Compound, Space group, Case, Theory, Remark, Result, measured
Ra2BiNbO6, "R-3, No. 148", -, hybrid DFT (HSE06), -, average volume per atom 16 Å^3/atom, -
Mn(HF2)2, "I4/mcm, No. 140", -, r2SCAN+U+rVV10, -, average volume per atom 9 Å^3/atom, -
AgTcCl6, "P-1, No. 2", -, DFT (r2SCAN), -, magnetic moment per atom 0.2 μB per atom, -
TlNbF6, "R-3, No. 148", -, DFT (r2SCAN), -, average volume per atom 16 Å^3/atom, -
DyAuSi, "P-6m2, No. 187", -, DFT (r2SCAN), 4f moments left out, magnetic moment per atom 0.0 μB per atom, -
RbClO4, "I-4, No. 82", -, r2SCAN+rVV10, -, density 3.27 g/cm^3; crystal binding energy relative to isolated atoms 3.03 eV/atom, RbClO4 (Pnma): density 3.04 g/cm³ (298 K)
RbSiI3, "R3m, No. 160", -, r2SCAN+rVV10, -, average volume per atom 40 Å^3/atom, -
Pd2Pb, "Pnma, No. 62", -, DFT (r2SCAN), -, calculated energy band gap 0.0 eV, -
tetragonal PdO, "P42/mmc, No. 131", spin polarisation off, DFT (r2SCAN), -, average volume per atom 13 Å^3/atom, PdO (P42/mmc): volume 12.23 Å³/atom (diffraction)
Cu4TiS4, "I-42m, No. 121", -, DFT (r2SCAN), -, average volume per atom 17 Å^3/atom, -
KLiAl2Se4, I-4, -, HSEsol, -, average volume per atom 26 Å^3/atom, -
RbTaNiAs2, "I-4m2, No. 119", -, DFT (r2SCAN), -, average volume per atom 23 Å^3/atom, -